DFT results

silicon(IV) oxide (SiO2) (space group P6322, hexagonal) was studied in SevenNet-0+D3(BJ) (machine-learned potential), where its lowest zone-centre optic mode frequency (negative when imaginary) equals -26.98 1/cm.
Within GFN1-xTB (tight binding), In4N3As (space group Amm2) (+2% biaxial strain in the (010) plane, other dimensions held) is found to have an energy relative to the unstrained structure of 6.834 meV atom⁻¹ and a ⟨σ_∥⟩ (tension positive) of 2.688 GPa.
Within r²SCAN, wurtzite indium monoantimonide (at 3 GPa) is found to have a cell volume per atom of 33.2 Å^3/atom. In the lab, InSb (F-43m) at ambient pressure shows a volume of 34.12 Å³/atom (diffraction).
Within LDA, NiAs-type chromium(II) telluride (space group P63/mmc, hexagonal) (alternating spin-up and spin-down (0001) planes) is found to have a maximum local spin moment of 2.998 Bohr magnetons. Experimentally, CrTe (NiAs type, P63/mmc) has an ordered moment of 2.45 μB (for Cr).